Simulation summary

r²SCAN run on trigonal TiCr3Al2 in P-3m1, No. 164, (10-12) facet finished: E_surf = 2.02 J m-2
r²SCAN run on trigonal CaCuZnMnSe4 in P3m1, No. 156 finished: formation enthalpy = -1.03 eV atom⁻¹
r2SCAN+U+rVV10 run on tetragonal scheelite BiVO4 finished: formation enthalpy = -2.05 eV atom⁻¹
r2SCAN+U run on cubic V2SiO4 in Fd-3m, No. 227 finished: E_hull (compound itself excluded from the hull) = -34 meV per atom
r2SCAN+rVV10 run on SnSe2 in Ibam, no spin finished: average volume per atom = 32.6 Å³ per atom; vs lab value: SnSe2 (P-3m1): volume = 25.64 Å³/atom (diffraction)
r²SCAN run on LaO(OH) in P21/m, (001) surface finished: ionization potential (IP) = 4.98 eV
r²SCAN run on orthorhombic Cu2ZnO2 in P2_12_12_1, No. 19 finished: formation enthalpy = -0.82 eV atom⁻¹
DD-RSH-CAM with spin-orbit coupling run on AuPS4 in P-1 finished: calculated difference between the lowest direct and fundamental band gaps (E_dir − Eg) in DD-RSH-CAM = 0.46 eV